Calculated properties

Q: What does r²SCAN give for CuY2Te in Cmcm, orthorhombic (remark: without scattering by electrons; metallic, and in good metals electrons carry most of the heat; the lattice part leaves out scattering by electrons, so may be too high)?
A: The lattice thermal conductivity along a at 300 K by the Boltzmann equation in r2SCAN is 3.19 W/(m K), the lattice thermal conductivity along b at 300 K by the Boltzmann equation in r2SCAN is 1.46 W/(m K), the lattice thermal conductivity along c at 300 K by the Boltzmann equation in r2SCAN is 4.01 W/(m K), the mean lattice thermal conductivity with one isotope of each element at 300 K by the Boltzmann equation in r2SCAN is 2.91 W/(m K) and the lattice thermal conductivity in its best direction at 300 K by the Boltzmann equation in r2SCAN is 4.01 W/(m K).

Q: What does r²SCAN give for Ta3N5 in Cmcm?
A: The formation energy is -1.27 eV per atom.
When Ta3N5 (Cmcm) is measured, the formation enthalpy is -849.8 kJ/mol, or -1.101 eV/atom (powder, high-temperature oxide melt drop solution calorimetry).

Q: What does r2SCAN+rVV10 give for the (0001) surface of Al2SiTe in P-3m1?
A: The surface energy is 0.12 J/m².

Task: estimate the r²SCAN result for Sc3GeS2 in Immm, orthorhombic.
Answer: product of λ and the phonons' mean square energy in r2SCAN, with any correction for spin-orbit coupling 182 meV², logarithmic mean energy of the phonons that couple in r2SCAN, with any correction for spin-orbit coupling 25.4 meV and thermodynamic critical field at 0 K 0 mT

Q: What does Boltzmann equation in r2SCAN+rVV10 give for ZrHgS2 in P-3m1, trigonal (temperature: 300)?
A: The mean width of the phonons, as a share of their frequency, in r2SCAN with dispersion forces at 300 K is 26.2 %.

Q: What does a photodiode's simulation (drift-diffusion, with HSE06's gap and carriers and r2SCAN+rVV10's spectrum) give for BaAg4Te3 in Cmcm (wavelength: 850, thickness: 1500, diameter: 30, bias: 3, gap: HSE06, bands: hse06)?
A: The photodiode bandwidth is 14.969 GHz, the quantum efficiency at 850 nm is 100 %, the bandwidth-efficiency product is 14.96 GHz and the saturation current density is 1649.0 A/cm².

Task: estimate the r2SCAN, on the structure from HSEsol, of the electrons alone, at long wavelengths result for AlCdCuTe3 in C2221, orthorhombic.
Answer: refractive index in r2SCAN 2.861 and birefringence in r2SCAN 0.009

Task: estimate the r²SCAN result for a (31-1)-oriented W2Ti2C3 surface in C2/m, monoclinic.
Answer: work function 3.92 eV